Calculated properties

Q: What does DFT (PBE) give for stishovite (silicon dioxide) (remark: doubtful)?
A: The C12 is 166.6 GPa, the VRH Poisson's ratio is 0.200 and the polycrystalline longitudinal sound velocity is 11.43 km/s.
In experiments on SiO2 (P42/mnm), the C12 is 211 GPa (stishovite (rutile structure), 298 K), the Poisson's ratio is 0.217 (stishovite) and the longitudinal speed of sound is 11.7 km/s (stishovite, 298 K, isotropic average from elastic moduli).

Q: What does DFT (PBE) give for alpha-elemental iron?
A: The C12 is 146.2 GPa, the C44 is 100.2 GPa and the highest spin magnetic moment among all atomic sites is 2.166 μ_B.
When it is measured, the C12 is 136 GPa (bcc, single crystal, 300 K, adiabatic), the C44 is 118 GPa (bcc, single crystal, 298 K) and the ordered moment is 2.175 μB (α, for Fe, 300 K, spin moment).

Task: estimate the DFT (PBEsol) result for CsCl-type MnNi.
Answer: C12 166.0 GPa, C44 117.5 GPa, highest spin magnetic moment among all atomic sites 3.428 μ_B and VRH Poisson's ratio 0.368

Q: What does PW91 give for Co (space group Fm-3m)?
A: The C12 is 194.4 GPa, the C44 is 151.8 GPa and the highest spin magnetic moment among all atomic sites is 1.673 μ_B.
Experiment gives it a C12 of 160 GPa (298 K) and a C44 of 92 GPa (298 K). Experiment gives Co (cubic close-packed (fcc), nanocrystalline, Fm-3m) an ordered moment of 1.8 μB (film, 21.6 nm, for Co, 300 K, SQUID magnetometry).

Q: What does DFT (PBE) give for VNiSi (space group F-43m)?
A: The C12 is 129.9 GPa, the C44 is 86.01 GPa and the highest spin magnetic moment among all atomic sites is 0.807 μ_B.

Task: estimate the DFT (PBEsol) result for CrMoC2 (space group P4/mmm) (on the lattice of CrTaC2).
Answer: C12 173.4 GPa, C13 102.5 GPa, C33 547.0 GPa, C44 105.6 GPa and highest spin magnetic moment among all atomic sites 1.957 μ_B

Q: What does DFT (PBEsol) give for MoCoSi (space group F-43m)?
A: The C12 is 164.0 GPa, the C44 is 89.77 GPa, the highest spin magnetic moment among all atomic sites is 0.317 μ_B, the VRH Poisson's ratio is 0.323, the polycrystalline longitudinal sound velocity is 6.830 km/s and the polycrystalline shear wave velocity is 3.490 km/s.

Q: What does DFT (r2SCAN) give for VFe (space group Pm-3m) (remark: doubtful)?
A: The C12 is 51.02 GPa, the C44 is 99.17 GPa and the highest spin magnetic moment among all atomic sites is 2.379 μ_B.
In experiments on it, the ordered moment is 0.91 μB (for Fe, ordered alloy, average Fe moment).

Q: What does DFT (PBEsol) give for CrTaC2 (space group P4/mmm)?
A: The C12 is 207.2 GPa, the C13 is 101.5 GPa, the C33 is 628.2 GPa, the C44 is 151.9 GPa, the highest spin magnetic moment among all atomic sites is 1.755 μ_B and the VRH Poisson's ratio is 0.226.

Task: estimate the DFT (r2SCAN) result for Heusler ZrCo2Sn.
Answer: C12 114.8 GPa, C44 101.3 GPa, highest spin magnetic moment among all atomic sites 1.242 μ_B, VRH Poisson's ratio 0.271, polycrystalline longitudinal sound velocity 5.596 km/s and polycrystalline shear wave velocity 3.137 km/s

Task: estimate the DFT (PBE) result for InFeO3 (space group Pm-3m).
Answer: C12 127.3 GPa, C44 69.70 GPa, VRH Poisson's ratio 0.327, polycrystalline longitudinal sound velocity 6.179 km/s, polycrystalline shear wave velocity 3.132 km/s and elastic Debye temperature θD 470.7 K

Task: estimate the DFT (r2SCAN) result for fcc nickel.
Answer: C12 171.1 GPa, C44 142.2 GPa, highest spin magnetic moment among all atomic sites 0.752 μ_B, VRH Poisson's ratio 0.291, polycrystalline longitudinal sound velocity 6.194 km/s and polycrystalline shear wave velocity 3.364 km/s
When it is measured, the C12 is 154.8 GPa (single crystal, 4 K, 10 MHz pulse-echo), the C44 is 118.5 GPa (298 K), the ordered moment is 0.6 μB (for Ni, reduced to saturation at 0 K), the Poisson's ratio is 0.31 (fcc), the longitudinal speed of sound is 6040 m/s, or 6.04 km/s (298 K) and the transverse speed of sound is 2990 m/s (polycrystal, unmagnetized).